DFT results

- (112̄0) AlB2-type ScB₂ surface, 10.9 Å film: AM05 work function 3.4 eV; vs lab value: work function = 5 eV (single crystal, (11-20) face, synchrotron X-ray photoemission)
- (101̄0) R8 Ge surface, 3.6 Å film, hydrogen-capped: DFT-PBE calculated smallest direct gap 2.065 eV
- Y₂Sc₃In₃N₈ (Pmm2, orthorhombic): DFT-PBEsol (remark: doubtful: it includes the strain energy of another functional's geometry) formation energy -1.1 eV/atom
- BaMgSi (P4/nmm): rev-vdW-DF2 density of states within about 0.2 eV of the Fermi level 0.129 states/eV per atom
- Li₄PbSe₂I₂ (P4/mmm, tetragonal), substitutional sulfur on the iodine site (SI) (8-fold site), 25% S: hybrid DFT (HSE06) calculated widest gap near the Fermi level 1.076 eV, calculated gap between filled and empty levels 0.000 eV, net spin moment of the cell 1 μB, largest spin moment on one atom 0.134 μB
- Ni3S4 (I41/amd): DFT-PBEsol lattice constant a 6.577 Å, lattice constant c 9.314 Å
- alpha-GeTe (R3m), (11-20) surface, 8.5 Å film: DFT-PBE ionization energy 4.8 eV
- InGaSeTe (Cm): HSE06@PBE calculated band gap 0.6 eV
- Sn₃Ge₃N₈ (R3, rhombohedral): DFT (r2SCAN) calculated widest gap near the Fermi level 1.117 eV, calculated gap between filled and empty levels 1.117 eV
- L12 NbZn₃ (Pm3̄m, cubic), substitutional aluminum on the zinc site (AlZn), 1 in 24: DFT-PBEsol substitution energy -0.7 eV
- MoGe2, (001) film, about 12 Å thick, with As for the outermost Ge: DFT (r2SCAN) work function 4.8 eV
- TiTaSi₂ (Immm, orthorhombic): PET-MAD-S 1.6 (machine-learned potential) (remark: without LO-TO splitting) highest zone-center phonon frequency 387 cm-1
- ScSbSeTe₂ (Cm, monoclinic), substitutional lead on the scandium site (PbSc) (9-fold site), 1 in 6: DFT (LDA) calculated gap between filled and empty levels 0.000 eV
- GeBiSbTe₄ (R3m, rhombohedral), 2D sheet, 1 layer: rVV10 (remark: doubtful) ionization energy 5.2 eV
- (100) VCoNiSi₆ surface (I4mm, tetragonal), 3.6 Å film: PET-OMat-S (machine-learned potential) surface energy 1.4 J/m2
- CoSbS (P2₁3, cubic), neutral sulfur on the antimony site (SSb), 24-atom cell, from the pure elements: DFT-PBEsol formation energy 0.4 eV
- BaCuNiAs2 (I-4m2), (100) surface, 6.3 Å film: DFT-PBE work function 3.6 eV
- high quartz (SiO₂): DFT-PBE (remark: doubtful) hole mass (harmonic mean over directions) 3.014 m_e
- ZrOsP (P6̄2m, hexagonal), substitutional tantalum on the zirconium site (TaZr), 16.7% Ta: DFT-PBE density of states within about 0.4 eV of the Fermi level 0.439 states/eV per atom
- CuGa₂SiN₄ (P6̄m2, hexagonal), substitutional boron on the silicon site (BSi), 1 in 4: DFT-PBEsol density of states within about 0.4 eV of the Fermi level 0.138 states/eV per atom
- ScLiSn (F4̄3m, cubic), neutral vacancy on the scandium sublattice (VSc), 24-atom cell: DFT-PBE density of states within about 0.4 eV of the Fermi level 0.400 states/eV per atom
- Mo₄ReS₁₀ (Cm, monoclinic), 2D sheet, 1 layer: DFT (r2SCAN) density of states within about 0.2 eV of the Fermi level 0.318 states/eV per atom
- PbSiGe₂ (P4̄m2, tetragonal): vdW-DF-cx density of states within about 0.4 eV of the Fermi level 0.112 states/eV per atom
- CdZnO₂ (Cm, monoclinic), neutral vacancy on the cadmium sublattice (VCd), under +3% of biaxial strain in the (10-10) plane (on the ordered crystal's own axes), 36-atom cell: DFT (LDA) net spin moment of the cell 1.93 μB, largest spin moment on one atom 0.334 μB